Calculated properties

* BaSrBi in Imm2, biaxial ε_∥ = -1.2%, (100) plane: PBE volume per atom 43 Å3/atom
* Sn in Pm-3m: PBE+rVV10L volume per atom 29 Å3/atom [experimental value: Sn (I41/amd): volume = 27.05 Å³/atom (diffraction)]
* OsRuAl4 in C2/m, +3.6% shear strain between [010] and [100]: PBEsol avg. NN distance r_NN 2.554 Å, minimum first-shell distance around Os 2.563 Å, distance from Os to its farthest first-shell neighbor 3.142 Å
* LaSi2 in I4/mmm: PBEsol volume per atom 24 Å3/atom
* Ta2Nb3N5 in Immm: MACE-MPA-0 (machine-learned potential) minimum optical phonon frequency ω_min at the Γ point (imaginary modes negative) -130.0 cm-1
* LiScBi2O7 in C2: PBE (remark: doubtful) low-frequency dielectric constant 21
* SiC in P-6m2: GFN1-xTB (tight binding) modulus of rigidity (Hill average) 121.5 GPa, isotropic Young's modulus in the Voigt–Reuss–Hill (VRH) scheme 302.4 GPa, elastic constant C11 375.6 GPa, elastic constant C12 113.5 GPa, elastic constant C13 88.83 GPa, elastic constant C33 447.2 GPa [experimental value: SiC (α, P63mc): shear modulus = 177 GPa (ceramic, sintered), Young's modulus = 483 GPa (single crystal, whisker, vendor data)]
* NbTe4 in P4/mcc: PET-OMAD-S (machine-learned potential) elastic constant C44 21.22 GPa
* Sb6Se2Te7 in C2/m: r2SCAN+D3(BJ) volume per atom 32 Å3/atom
* Mo2Si5C7 in R3m, biaxial ε_∥ = +3%, (0001) plane: PBEsol near-Fermi-level density of states (DOS, window half-width ≈ 0.4 eV) 0.258 states/eV per atom, energy difference ΔE with respect to the unstrained lattice 26.15 meV/atom, avg. in-plane stress (+ = tension) 12.38 GPa
* Ag in Fm-3m, at 6 GPa: GFN1-xTB (tight binding) volume per atom 18 Å3/atom [experimental value: Ag (Fm-3m) at ambient pressure: volume = 17.06 Å³/atom (diffraction)]
* MnCoNi6 in Pmm2: AM05 calculated E_g 0.0 eV
* ZrN in P63/mmc, -1.5% biaxial strain in the (0001) plane: PBEsol minimum optical phonon frequency ω_min at the Γ point (imaginary modes negative) 185.8 cm-1
* TiVCSn in P3m1, under an applied pressure of 12 GPa: PBEsol near-Fermi-level density of states (DOS, window half-width ≈ 0.2 eV) 0.870 states/eV per atom, spin polarisation in the vicinity of the Fermi level 9.13 %, largest atomic spin magnetic moment 0.463 μ_B
* MgLaCrO4 in P4/nmm: PBE+U volume per atom 12 Å3/atom
* ZrTaNb2N4 in P-6m2, uniaxially strained by -3% along [0001]: PET-MAD-S 1.6 (machine-learned potential) volume per atom 11 Å3/atom
* MnSe in F-43m, spin-polarized, FM: LDA spin polarisation in the vicinity of the Fermi level -24.99 %, largest atomic spin magnetic moment 3.792 μ_B
* Cs6OCl4 in R-3c: PBEsol (remark: doubtful) hole effective mass (harmonic mean over directions) 5.420 m₀
* HgZnTe2 in P3m1: r2SCAN+D3(BJ) volume per atom 31 Å3/atom
* AuGaCl4 in C2/m: GW (G0W0 from PBEsol) calculated E_g 2.6 eV
* CdSnGe2O7 in C2, uniaxially strained by +1% along [100]: MACE-MPA-0 (machine-learned potential) energy difference ΔE with respect to the unstrained lattice 0.494 meV/atom, uniaxial normal stress (compression negative) 1.180 GPa
* ScCu2GaO4 in P-3m1: PBEsol (remark: without LO-TO splitting) highest Γ-point phonon frequency 744 cm-1
* NiAs-type MoN in P63/mmc: PBEsol heat of formation -0.4 eV per atom [experimental value: MoN (phase not stated): formation enthalpy = -17 kcal/mol]
* Ta2O5 in Pmmn, biaxial ε_∥ = +1.5%, (001) plane: PBEsol distance from Ta to its farthest first-shell neighbor 2.228 Å, out-of-plane strain normal to (001) -0.190 %
* CoMnSb in I-4m2: PET-OMat-S (machine-learned potential) (remark: not the ground state) heat of formation -0.1 eV per atom
* CGeSi14 in P-42m: PBE elastic constant C44 78.70 GPa
* cubic perovskite CaHfO3 in Pm-3m: WC conduction-band effective mass 0.49 m₀
* TiSi4C5 in R3m: GFN1-xTB (tight binding) hole effective mass (harmonic mean over directions) 1.289 m₀, modulus of rigidity (Hill average) 97.89 GPa, isotropic Young's modulus in the Voigt–Reuss–Hill (VRH) scheme 251.1 GPa, elastic constant C11 367.4 GPa, elastic constant C12 130.2 GPa
* Na6AsBi in P-6m2: PW91 calculated E_g 0.0 eV
* LaY3O6 in R3, -1.5% (0001) biaxial strain, out-of-plane dimension fixed: CHGNet 0.3.0 (machine-learned potential) energy difference ΔE with respect to the unstrained lattice 7.132 meV/atom, avg. in-plane stress (+ = tension) -4.996 GPa
* ordered Ta0.5Nb0.5Sb in Imm2: PBE volume per atom 21 Å3/atom
* MgMnAs2 in R3m: PBE calculated E_g 0.0 eV